First-principles data

rutile MgF2 [P42/mnm], started as rutile; evGW0@r²SCAN; calculated E<sub>g</sub> 12.38 eV [expt.: band gap = 12.2 eV]
Ba2Al4Si3Sn [P-4m2]; DFT (PBEsol); C33 111.2 GPa; C44 37.00 GPa; isotropic Poisson ratio (VRH) 0.342
Ru3CoNi2 [Pmmm], on the lattice of Fe3CoNi2; DFT (PBEsol); lowest zone-center optical phonon frequency (negative if imaginary) 133.1 cm-1
La2InTe [Cmcm]; DFT (PBEsol); lowest zone-center optical phonon frequency (negative if imaginary) 32.55 cm-1
orthorhombic As<sub>2</sub>Ga<sub>3</sub>P [Imm2]; rMS-RPBEl; formation energy from the elements -0.36 eV atom⁻¹
orthorhombic Si<sub>2</sub>TiV [Immm]; MACE-MPA-0 (machine-learned potential); cell volume per atom 13.7 A^3/atom
HfTaSi2C4 [P3m1]; SevenNet-0 (machine-learned potential); formation energy from the elements -0.22 eV atom⁻¹
Sr2IrCd [Cm], +2.25% biaxial strain in the (001) plane, other dimensions held; DFT (PBEsol); average nearest-neighbor distance ⟨d<sub>NN</sub>⟩ 2.991 Å; minimum first-shell distance around Ir 2.707 Å; largest Ir–ligand distance in the first coordination shell 2.707 Å
Ti2WC2Si [P-6m2]; hybrid DFT (HSE06); calculated E<sub>g</sub> 0.00 eV
rhombohedral ordered SnS<sub>0.2</sub>Se<sub>0.6</sub>Te<sub>0.2</sub> [R3m], +1.5% uniaxial strain along [0001]; DFT (r2SCAN) (remark: without LO-TO splitting); ω<sub>max</sub>(Γ) 207 cm-1
V3S2 [I4/mmm], at 6 GPa; HSE12s; calculated E<sub>g</sub> 0.00 eV
LuMoN3 [Cmcm], on the lattice of BiMoN3; DFT (r2SCAN); lowest zone-center optical phonon frequency (negative if imaginary) 55.33 cm-1
cubic Co<sub>2</sub>ScSn [Fm-3m], at 20 GPa; PET-OMat-S (machine-learned potential); cell volume per atom 13.4 A^3/atom [expt.: Co2ScSn (Fm-3m) at ambient pressure: volume = 14.81 Å³/atom (diffraction)]
Mg2Zn3S4Te [R3m]; DFT (PBEsol); lowest zone-center optical phonon frequency (negative if imaginary) 24.09 cm-1
orthorhombic CdNY<sub>3</sub> [Pmmm]; DFT-LDA; formation energy from the elements -1.01 eV atom⁻¹
monoclinic Cu<sub>2</sub>K<sub>2</sub>S<sub>4</sub>Th [C2/m], at 3 GPa; r²SCAN+D3(BJ); cell volume per atom 21.3 A^3/atom
rhombohedral N<sub>2</sub>NbY [R-3m]; DFT (PBEsol); mean density of states in a window of roughly ±0.2 eV centred on E<sub>F</sub> 0.363 states/eV per atom; ⟨v<sub>F</sub>⟩ 5.548 10⁵ m/s; G<sub>VRH</sub> 151.8 GPa; E<sub>Hill</sub> 378.2 GPa; C11 432.8 GPa; C12 131.6 GPa
rhombohedral BiCl<sub>6</sub>CsCu<sub>2</sub> [R-3], -3% uniaxial strain along [0001]; r²SCAN+D4; calculated E<sub>g</sub> 2.31 eV
Nb4InZnC2 [P-6m2]; SCAN; calculated E<sub>g</sub> 0.00 eV
Pb3Hf2O7 [I4/mmm]; WC; CBM effective mass 0.38 m_0
Sr3BeN2O [P4/mmm]; DFT (r2SCAN) (remark: without LO-TO splitting); ω<sub>max</sub>(Γ) 1227 cm-1
cubic GeMnRhTi [F-43m], -0.8% biaxial strain in the (001) plane; hybrid DFT (HSE06); calculated lowest direct band-gap energy E<sub>dir</sub> 1.465 eV; energy relative to the unstrained structure 2.286 meV atom⁻¹; avg. in-plane stress (+ = tension) -3.553 GPa
WTlOI4 [C2/m]; DFT (r2SCAN); mean density of states in a window of roughly ±0.4 eV centred on E<sub>F</sub> 0.443 states/eV per atom
trigonal MoSe<sub>3</sub>TeZr [P3m1], -0.5% biaxial strain in the (0001) plane; rVV10 (remark: without LO-TO splitting); ω<sub>max</sub>(Γ) 308 cm-1
monoclinic ordered Cd<sub>0.75</sub>Hg<sub>0.25</sub>SnS [Cm], +2% uniaxial strain along [001]; DFT (PBEsol) (remark: without LO-TO splitting); ω<sub>max</sub>(Γ) 245 cm-1
tetragonal N<sub>2</sub>YZr [P4/mmm]; hybrid DFT (HSE06); mean density of states in a window of roughly ±0.2 eV centred on E<sub>F</sub> 0.193 states/eV per atom; ⟨v<sub>F</sub>⟩ 10.21 10⁵ m/s
tetragonal BeMg<sub>4</sub>Se<sub>5</sub> [I-4]; MGGAC; directional harmonic mean hole mass ⟨1/m<sub>h</sub>*⟩⁻¹ 0.611 m_0
monoclinic HgSe<sub>2</sub>Te [C2/m]; RS-DDH; calculated E<sub>g</sub> 0.70 eV
ε-titanium(II) oxide, -2.4% biaxial strain in the (10-10) plane; DFT (PBEsol); cell volume per atom 9.8 A^3/atom [expt.: unstrained TiO (Fm-3m): volume = 9.89 Å³/atom (diffraction)]
trigonal BaBiO<sub>6</sub>Pt [P312], -0.5% uniaxial strain along [11-20]; DFT (PBEsol); mean density of states in a window of roughly ±0.2 eV centred on E<sub>F</sub> 0.831 states/eV per atom; energy relative to the unstrained structure 0.112 meV atom⁻¹; uniaxial stress σ (positive in tension) -0.421 GPa
monoclinic KLiMgO<sub>2</sub> [C2/m]; vdW-DF-cx; CBM effective mass 0.43 m_0
Mo2S2SeTe [Cm]; PET-OMAD-S+D3(BJ) (machine-learned potential); cell volume per atom 18.2 A^3/atom